Computed values

## cesium peroxide (CsO) (space group Cmce), uniaxial strain ε = +0.75% along [010]
r2SCAN results
remark: without LO-TO splitting
highest zone-center phonon: 823 cm⁻¹
measured: unstrained CsO (Immm): highest zone-centre phonon 742.5 cm⁻¹ (powder, Raman)

## K2PbZrTe4 (space group P2/m)
PBEsol results
lowest optical phonon at the zone centre (negative if imaginary): 35.15 cm⁻¹

## TaTi3Si8 (space group C222)
MACE-MPA-0 (machine-learned potential) results
highest zone-centre vibration of the computed cell: 373.8 cm⁻¹
energy of mixing from TiSi2 and TaSi2 in the Fddd structure: 4.929 meV/atom

## LaSF (space group P-6m2), on the lattice of LaSeF
LDA results
computed band gap: 1.50 eV
measured: unstrained LaSF (P4/nmm): optical gap 2.8 eV (at an unstated temperature)

## CdHgZn4Te6 (space group P3m1)
PET-OMat-S+D3(BJ) (machine-learned potential) results
shear modulus (Hill average): 16.77 GPa
Young's modulus (Hill average): 44.61 GPa
elastic constant C11: 64.71 GPa
elastic constant C12: 34.05 GPa
elastic constant C13: 27.20 GPa
elastic constant C33: 88.01 GPa

## MgCuAl (space group Cmcm)
PET-OMAD-S (machine-learned potential) results
bulk modulus: 73 GPa

## Li2ZnSnS4 (space group I-42m)
PBEsol results
volume: 20.8 Å³ per atom

## Cd2AsI (space group I-42d)
SevenNet-0 (machine-learned potential) results
remark: without LO-TO splitting
highest zone-center phonon: 215 cm⁻¹

## ordered Ga0.2Al0.8As0.2Sb0.8 (space group R3m), (0001) plane strained biaxially by +1.5%
PBEsol results
lattice constant a: 4.355 Å
lattice constant c: 52.01 Å
density: 4.312 g/cm³
mean distance to the nearest neighbour: 2.617 Å
shortest distance from Al to its first shell of neighbours: 2.461 Å
longest distance from Al to its first shell of neighbours: 2.668 Å

## SrMg5 (space group P6/mmm)
r2SCAN+SOC results
computed band gap: 0.00 eV

## SrPt3Sn2 (space group P6/mmm)
PBEsol results
density of states within about 0.2 eV of the Fermi level: 0.644 states/eV per atom
shear modulus (Hill average): 36.81 GPa
Young's modulus (Hill average): 99.97 GPa
elastic constant C11: 136.8 GPa
elastic constant C12: 79.52 GPa
elastic constant C13: 110.0 GPa

## Hf4NiZn (space group Cmmm), on the lattice of Hf4PdZn
HSE06 results
density of states within about 0.2 eV of the Fermi level: 0.335 states/eV per atom

## ordered Hf0.5Ti0.25Zr0.25N (space group P2/m), with the lattice vectors of Hf2TiNbN4
optB86b-vdW results
density of states within about 0.2 eV of the Fermi level: 0.353 states/eV per atom

## phosphonium bromide (PH4Br) (space group P4/nmm), under +4.5% shear between [100] and [001]
HSE06+D3 results
computed smallest direct gap: 5.442 eV
energy relative to the unstrained cell: 0.921 meV/atom
shear stress: 0.503 GPa

## MnBi2O6 (space group P-31m)
PET-OMat-S (machine-learned potential) results
remark: not the ground state
elastic constant C44: 38.51 GPa
highest zone-centre vibration of the computed cell: 518.0 cm⁻¹
Poisson's ratio (Hill average): 0.297
longitudinal speed of sound in a polycrystal: 4.407 km/s
transverse speed of sound in a polycrystal: 2.367 km/s
elastic Debye temperature: 326.5 K

## ordered RbAu3Se1.5S0.5 (space group Cm)
PBEsol results
mean distance from the Rb site to its 18 nearest neighbours: 3.879 Å

## Hf5BN4 (space group I4/m), pressurized to 6 GPa
PET-OMAD-S (machine-learned potential) results
lowest optical phonon at the zone centre (negative if imaginary): 135.4 cm⁻¹

## Cd3HgS3Te (space group Pc)
PET-OMat-S (machine-learned potential) results
formation energy: -0.47 eV per atom

## BaSnV2O8 (space group P-3m1)
PBEsol results
shear modulus (Hill average): 25.84 GPa
Young's modulus (Hill average): 69.21 GPa
elastic constant C11: 132.1 GPa
elastic constant C12: 68.06 GPa
elastic constant C13: 41.03 GPa

## HfZr2SiC4 (space group P3m1), (11-20) biaxial strain, ε∥ = +1.5%, ε⊥ = 0
r2SCAN results
lowest optical phonon at the zone centre (negative if imaginary): 54.35 cm⁻¹

## CsAgF2 (space group R-3m)
PBEsol results
volume: 29.4 Å³ per atom

## VHg2 (space group I4/mmm)
WC results
computed band gap: 0.00 eV

## TiAl2Si (space group I-4m2)
r2SCAN results
density: 3.690 g/cm³
mean distance to the nearest neighbour: 2.659 Å
lattice constant a: 3.760 Å
lattice constant c: 8.272 Å
mean distance from the Ti site to its 12 nearest neighbours: 2.749 Å

## LiRh2NiC (space group P4/mmm), with the lattice vectors of MgRh2NiC
r2SCAN results
lowest optical phonon at the zone centre (negative if imaginary): -80.63 cm⁻¹

## Cs2TaOF5 (space group I4mm)
vdW-DF-cx results
computed band gap: 4.95 eV

## α-molybdenum ditelluride
rVV10 results
mean lattice thermal conductivity at 300 K: 14.14 W/(m K)
lattice thermal conductivity across the c axis at 300 K: 20.04 W/(m K)
mean lattice thermal conductivity at 300 K with a single isotope of each element: 15.01 W/(m K)
measured: thermal conductivity 2.5 W/(m K) (single crystal, along c, 300 K, TDTR), thermal conductivity 19 W/(m K) (single crystal, in the basal plane, 300 K, beam-offset TDTR)

## ordered Ga0.5Al0.5As0.75Sb0.25 (space group C2), (001) plane strained biaxially by -3%
HSE06 results
computed smallest direct gap: 1.445 eV
energy relative to the unstrained cell: 18.86 meV/atom
mean in-plane stress, positive in tension: -4.239 GPa

## CoPd7 (space group Fm-3m)
PET-OMat-S (machine-learned potential) results
shear modulus (Hill average): 52.17 GPa
Young's modulus (Hill average): 140.9 GPa
elastic constant C11: 192.9 GPa
elastic constant C12: 138.6 GPa
elastic constant C44: 80.60 GPa
Poisson's ratio (Hill average): 0.350

## Y2Au2In (space group Cmmm)
LDA results
formation energy: -0.82 eV per atom

## wolframite-type scandium tantalate (space group P2/c), uniaxial ε_[010] = -3%, ε⊥ = 0
r2SCAN results
lowest optical phonon at the zone centre (negative if imaginary): 119.2 cm⁻¹
mean electronic relative permittivity: 4.692
long-wavelength refractive index (mean over directions): 2.166

## KLi4CuO2Se (space group P4/mmm)
HSE06 results
computed smallest direct gap: 2.808 eV

## Sr2Mg2PdPtSi4 (space group C222), (100) plane strained biaxially by +1.5%
r2SCAN results
lattice constant a: 5.959 Å
lattice constant b: 10.97 Å
lattice constant c: 6.104 Å
density: 5.306 g/cm³
mean distance to the nearest neighbour: 2.658 Å
shortest distance from Mg to its first shell of neighbours: 2.616 Å